Computed values

| formula | symmetry | method | K0 [GPa] | experimental value |
|---|---|---|---|---|
| ThZn3Ga | I4mm, #107 | DFT-r2SCAN | 100 | - |
| WMn3Ni12 | P4/mmm, #123 | DFT-r2SCAN | 202 | - |
| CsPrHgSe3 | Cmcm, #63 | r²SCAN+rVV10 | 26 | - |
| Y6Ni2Cu | Immm, #71 | r²SCAN+rVV10 | 61 | - |
| spinel Zn2SnO4 | Fd-3m | DFT-r2SCAN | 174 | bulk modulus 150 GPa (inverse cubic spinel, 300 K, high-pressure synchrotron powder XRD) |
| C40 VSi2 | - | r²SCAN+rVV10 | 191 | bulk modulus 167.2 GPa (single crystal, Hill average of measured single-crystal elastic constants) |
| InGa3N4 | Cm, #8 | r²SCAN+rVV10 | 181 | - |
| Mg6Al7 | R-3m, #166 | DFT-r2SCAN | 61 | - |
| CaBi2Nb2O9 | Cmc21 | DFT-r2SCAN | 76 | - |
| V2Rh5Ge | P4/mmm, #123 | DFT-r2SCAN | 250 | - |
| Cu3BSe4 | I-42m, #121 | r²SCAN+rVV10 | 89 | - |
| Sm8Pd7TlSb16 | I-4m2 | DFT-r2SCAN | 74 | - |
| La3Au4Al4 | Immm, #71 | DFT-r2SCAN | 88 | - |
| KSr2Si3O8(OH) | P-1, #2 | DFT-r2SCAN | 83 | - |
| B2 PdBe | - | DFT (LDA) | 210 | - |
| ZnInAsSe | R3m, #160 | r²SCAN+rVV10 | 61 | - |
| UNi2Si2 | I4/mmm, #139 | DFT-r2SCAN | 147 | - |
| YMg4Pd | Pmma, #51 | r²SCAN+rVV10 | 54 | - |
| Sb2Te3 | P-3m1, #164 | r²SCAN+rVV10 | 30 | Sb2Te3 (R-3m): bulk modulus 40 GPa (equation of state with B' = 4.0) |
| HfNbB2 | Amm2, #38 | DFT (LDA) | 248 | - |
| B2 NiGa | Pm-3m, #221 | DFT (LDA) | 194 | - |
| K3BP2 | C2/c | r²SCAN+rVV10 | 22 | - |
| Hg3BeTe4 | P-43m, #215 | r²SCAN+rVV10 | 47 | - |
| Ag8Hg3RhSn4Se16 | Cm | DFT-r2SCAN | 49 | - |